First-principles data

Crystal  Symmetry  Case  experiment  Theory  Remark  Refr. index  Birefringence Δn
monoclinic BaCuB2O5  C2  -  -  RPBE  of the electrons alone, at long wavelengths  1.96  0.547
alpha-SnSe  Pnma  -  refractive index 3.9 (orthorhombic distorted rock salt, 300 K)  DFT-r2SCAN  of the electrons alone, at long wavelengths  3.64  0.198
rock-salt BaO  Fm-3m  -  refractive index 1.98 (at 589 nm, made by fusion)  DFT-HSE06  of the electrons alone, at long wavelengths  1.92  0.000
orthorhombic bismuth sulfide  -  -  -  r2SCAN0  of the electrons alone, at long wavelengths  3.04  0.661
tetragonal BaNd2ZnO5  I4/mcm  crystal structure from r2SCAN with D4 dispersion  -  DFT-r2SCAN  of the electrons alone, at long wavelengths  2.11  0.0216
rock-salt LiBr  Fm-3m  on the r2SCAN structure  refractive index 1.784 (NaCl type, at 589 nm, 291 K)  r2SCAN with independent particles and G0W0's gap, at long wavelengths  -  1.73  0.000
ferroelectric lithium niobate  -  using the r²SCAN-relaxed structure  refractive index 2.23, size of the birefringence 0.09 (single crystal, at 589 nm)  r2SCAN with independent particles and r2SCAN's gap, at long wavelengths  -  2.28  0.110
eulytine (bismuth orthosilicate)  -  -  refractive index 2.05 (at 589 nm)  DFT (LDA)  of the electrons alone, at long wavelengths  2.08  0.000